When Se [P-3m1] is calculated with HSE06, the calculated direct gap E_g^dir is 0.75 eV. In the lab, Se (P3221) shows a smallest direct gap of 1.95 eV (at an unstated temperature).